First-principles data

Crystal, Symmetry, System, experiment, Functional, Remark, Result
ordered In0.5Ga0.5Sb, #156, "(11-20)-oriented surface, 6.7 Å slab", "bulk In0.5Ga0.5Sb (alloy, F-43m): band gap 0.43 eV", AM05, -, computed smallest direct gap 0.984 eV
YTaSe3S3, #6, -, -, r2SCAN+D3(BJ), -, volume 22.0 Å³ per atom
ordered Cs0.5Li0.5Br0.5Cl0.5, #129, -, -, revPBE+D3(BJ), -, energy of formation -2.01 eV per atom
zinc telluride, #216, -, volume 28.08 Å³/atom (diffraction), DFT-PBE, -, volume 29.5 Å³ per atom
WCoCuAl, P4mm, "(110) surface, 5.9 Å film", -, DFT (LDA), doubtful: it includes the strain energy of another functional's geometry, surface energy 2.87 J/m²
ordered PdGe0.5Si0.5, #31, "(100)-oriented surface, 5.2 Å slab", -, PET-OMat-S (machine-learned potential), -, surface energy 1.04 J/m²
Ni, Fm-3m, "Fe substituting for Ni, 1 in 27", -, DFT-PBEsol, -, substitution energy -0.40 eV
Sn2ZrGeSi4O16, #69, -, -, MACE-MPA-0 (machine-learned potential), doubtful: the cell and its end members may not have kept one structure, energy of mixing from SnGeSi2O8 and SnZrSi2O8 in the Pmmm structure 15.68 meV/atom
HfSTe, #156, "sheet, 2 ML", -, rVV10, doubtful, work function 4.91 eV
Pt3S2Se4, C2/m, "P substituting for S, 1 in 6", -, PBE+D3(BJ), "doubtful: the average over energy may be far from the value at the Fermi level itself, and can even change the other way", density of states within about 0.4 eV of the Fermi level 0.207 states/eV per atom
BeGeAs2, #122, -, -, DFT-PBE, -, lattice constant a 5.447 Å; lattice constant c 10.96 Å; density 4.728 g/cm³; mean distance to the nearest neighbour 2.317 Å; mean distance from Ge to its 4 nearest neighbours 2.469 Å
Hf4ZrC5, R-3m, "neutral Hf vacancy (site 1 of 2), 30-atom cell, from the pure elements", -, DFT-PBE, -, defect formation energy 9.45 eV